Calculated properties

AgBa$_{2}$Cu$_{3}$O$_{4}$ (space group C2/m) / r2SCAN meta-GGA / crystal density 6.217 g cm⁻³ / ⟨d$_{NN}$⟩ 2.003 angstrom / lattice parameter a 11.59 angstrom / cell length b 5.677 angstrom / c 5.860 angstrom / angle between the a and c axes of the conventional cell 118.0 degrees
Ir$_{6}$NbTi$_{5}$ (space group Immm), Vac$_\text{Ti}$ (q = 0) (next to 8 Ir, 2 Nb and 2 Ti), 24-atom cell / MVS / mean density of states in a window of roughly ±0.4 eV centred on E$_{F}$ 0.638 states/eV per atom
Co$_{2}$Ge$_{3}$ (space group C2/c), (010) surface, 7.4 Å film / HSE06 hybrid DFT / computed band gap 0.0 eV
Zr3FeSi3 (space group C2/m), Co substituting for Fe, 1 in 6 / PET-OMat-S (machine-learned potential) / substitution energy E$_{sub}$ -0.3 eV
C$_{2}$CrN$_{2}$Ti$_{3}$ (space group P4mm), B$_\text{C}$ (next to 1 Cr and 5 Ti), 1 in 8 / DFT (PBEsol) / mean density of states in a window of roughly ±0.4 eV centred on E$_{F}$ 0.322 states/eV per atom / total spin moment per cell 0.098 μB / max. atomic spin moment m$_{s}$ 1.917 μB
Al$_{12}$Cr, thin film exposing the (001) face, about 8 Å thick, with Si for the outermost Al / HSE06 hybrid DFT / workfunction 4.4 eV
ordered Ta$_{0.5}$Nb$_{0.5}$As$_{1.25}$P$_{0.75}$ (space group Cm), Vac$_\text{P}$ (q = 0) (next to 3 As, 3 Nb and 2 Ta), 36-atom cell, from the pure elements / DFT (PBEsol) / formation enthalpy 3.1 eV
AgCl (space group R3m) / r2SCAN meta-GGA / cell volume per atom 27 Å^3/atom [experimental value: AgCl (Fm-3m): volume 21.33 Å³/atom (diffraction)]
CuGe$_{2}$P$_{3}$ (space group Cc) / HSE06 hybrid DFT / computed band gap 0.6 eV [experimental value: CuGe2P3 (phase not stated): band gap 0.9 eV (298 K)]
BaPt$_{2}$Sb$_{2}$ (space group C2/m), (110) surface, 14.3 Å film / r²SCAN+rVV10+SOC / workfunction 3.9 eV
Au4Cu3 (space group I4/mmm) / DFT (PBEsol) / mean density of states in a window of roughly ±0.4 eV centred on E$_{F}$ 0.297 states/eV per atom
InAl4As2Sb3 (space group Cm) / DFT (PBEsol) / heat of formation -0.2 eV/atom
RhPt (space group P4/nmm), (101) surface, 10.2 Å film / r2SCAN meta-GGA (remark: doubtful) / mean density of states in a window of roughly ±0.2 eV centred on E$_{F}$ 1.641 states/eV per atom
AgBa$_{2}$In$_{2}$ (space group C2/m), (010) surface, 10.4 Å film / DFT (PBEsol) / workfunction 2.9 eV
Fe$_{3}$Ni$_{4}$Pt (space group R$\bar{3}$m), Ni$_\text{Fe}$ (q = 0), 32-atom cell, from the pure elements / SevenNet-0 (machine-learned potential) / formation enthalpy 0.2 eV
BaMnO$_{6}$W (space group P312), (11$\bar{2}$0) surface, 5.1 Å film / HSE06 hybrid DFT / ⟨d$_{NN}$⟩ 1.887 angstrom / separation of the film's two opposite outermost atomic planes 6.634 angstrom / minimum atomic pair distance r$_{min}$ 1.691 angstrom
BaSr2Zn, (110) film, about 8 Å thick (on the ordered crystal's own axes), with K for the outermost Ba / optB88-vdW / mean density of states in a window of roughly ±0.2 eV centred on E$_{F}$ 1.048 states/eV per atom
B$_{4}$YZr (space group P6/mmm), (11$\bar{2}$0) surface, 4.8 Å film / DFT (PBEsol) / γ$_{surf}$ 3.0 J/m²
Sc3HfCu2 (space group P4/mmm) / HSE06 hybrid DFT / mean density of states in a window of roughly ±0.4 eV centred on E$_{F}$ 0.711 states/eV per atom
Ti4Fe2PdPtSb4 (space group I-4) / HSE06 hybrid DFT / heat of formation -0.6 eV/atom
FePtTi$_{2}$ (space group P4/mmm), Sc$_\text{Ti}$, 1 in 16 / r2SCAN meta-GGA / mean density of states in a window of roughly ±0.4 eV centred on E$_{F}$ 0.810 states/eV per atom
Al$_{5}$NiRh$_{2}$Ru$_{2}$ (space group P4mm), (110) surface, 4.2 Å film / DFT (PBEsol) / mean density of states in a window of roughly ±0.2 eV centred on E$_{F}$ 0.887 states/eV per atom
CoTa$_{2}$ (space group I4/mcm), Na$_\text{Ta}$, 1 in 16 / r²SCAN+SOC (remark: doubtful: it includes the strain energy of another functional's geometry) / substitution energy E$_{sub}$ 3.9 eV
NbW, thin film exposing the (111) face, about 7 Å thick, with V for the outermost Nb / r2SCAN meta-GGA / mean density of states in a window of roughly ±0.2 eV centred on E$_{F}$ 0.668 states/eV per atom / spin polarization near E$_{F}$ 21.71 % / max. atomic spin moment m$_{s}$ 2.234 μB